Crystal  Space group  Case  lab value  Method  Remark  Highest-frequency Γ mode without LO–TO splitting [1/cm]
YAgCuIn  F-43m  -  -  LDA  without LO-TO splitting  182
Co2FeAl  Fm-3m  -  -  EAM (force field)  without LO-TO splitting  340
Bi3AsSe6  R3m, #160  +2% isotropic strain within the (0001) plane  -  SevenNet-0+D3(BJ) (machine-learned potential)  without LO-TO splitting  174
AgBGeO4  I-4, #82  -  -  MACE-MPA-0+D3(BJ) (machine-learned potential)  without LO-TO splitting  912
TiCuZnCd  Pmmm, #47  cell parameters taken from TiCuZnAl  -  GGA-PBEsol  without LO-TO splitting  305
CsKIn2Pb2  P4mm, #99  +3.38% shear deformation between [100] and [001]  -  MACE-MPA-0 (machine-learned potential)  without LO-TO splitting  104
HfIr2Ga  I4/mmm, #139  -2.4% (001) biaxial strain, out-of-plane dimension fixed  -  r²SCAN  without LO-TO splitting  219
B3 ZnO  -  uniaxially strained by -1.6% along [110]  ZnO (P63mc): highest zone-centre phonon 552 cm⁻¹ (the silent B1 mode, at 10 K, by inelastic neutron scattering, on a single crystal)  optB86b-vdW  without LO-TO splitting  390
HfZr2Cu  P4/mmm, #123  -0.8% isotropic strain within the (001) plane  -  r²SCAN  without LO-TO splitting  178
CaMgS2  R-3m, #166  -  -  GGA-PBEsol  without LO-TO splitting  313
EuIr3B2  P6/mmm, #191  -  -  PET-OMat-S (machine-learned potential)  without LO-TO splitting  614
Nb2MoPt  Fm-3m, #225  -  -  SevenNet-l3i5 (machine-learned potential)  without LO-TO splitting  128
1T-NbTe2  -  uniaxially strained by -1.5% along [1-100]  unstrained NbTe2 (monoclinic distorted 1T, C2/m): highest zone-centre phonon 254.1 cm⁻¹ (Raman spectroscopy)  rVV10  without LO-TO splitting  246
Rb2SnBrI3  Immm  on the lattice of Cs2SnBrI3  -  GGA-PBEsol  without LO-TO splitting  109
Cu3Sn  P6_3/mmc, #194  +3% (11-20) biaxial strain, out-of-plane dimension fixed  -  GGA-PBEsol  without LO-TO splitting  192
CoB  Pnma, #62  -  -  GGA-PBEsol  without LO-TO splitting  721
Ag4Ge2S2Te3Se  P1  -  -  r²SCAN  without LO-TO splitting  318
Ti6O  P-31m, #162  uniaxially strained by +2% along [11-20]  -  GFN1-xTB (tight binding)  without LO-TO splitting  315
KNaTiF6  P312, #149  +2% isotropic strain within the (10-10) plane  -  GGA-PBEsol  without LO-TO splitting  580
chalcopyrite CdSnAs2  -  +1.6% (110) biaxial strain, out-of-plane dimension fixed  -  r²SCAN  without LO-TO splitting  216
CuAlSe2  P3m1, #156  -  -  rev-vdW-DF2  without LO-TO splitting  403
sinoite (Si2N2O)  -  +3% isotropic strain within the (001) plane  -  r²SCAN  without LO-TO splitting  1019
Ga5As4Sb  I-4m2, #119  -  -  HSE  without LO-TO splitting  275
VPtS3Te  P3m1, #156  -  -  rVV10  without LO-TO splitting  321
ScAlPAs  R3m, #160  +1% isotropic strain within the (11-20) plane  -  GGA-PBEsol  without LO-TO splitting  409
TiCo3B  Pm-3m  on the lattice of ZrCo3B  -  GGA-PBEsol  without LO-TO splitting  681
InFeB2O6  R-3, #148  +2% strain along the [11-20] axis, no transverse cell relaxation  -  MACE-MPA-0 (machine-learned potential)  not the ground state; without LO-TO splitting  1114
CsInS2  R-3m, #166  -  -  LDA  without LO-TO splitting  287
B3P2Sb  P-4m2  -  -  r²SCAN  without LO-TO splitting  760
In2SnPb  I-4m2, #119  uniaxially strained by -1% along [010]  -  r²SCAN  without LO-TO splitting  97
Rb2SCl4I2  I4/mmm  -  -  r²SCAN  without LO-TO splitting  276
MnRuRhGe  F-43m, #216  -  -  vdW-DF2  without LO-TO splitting  206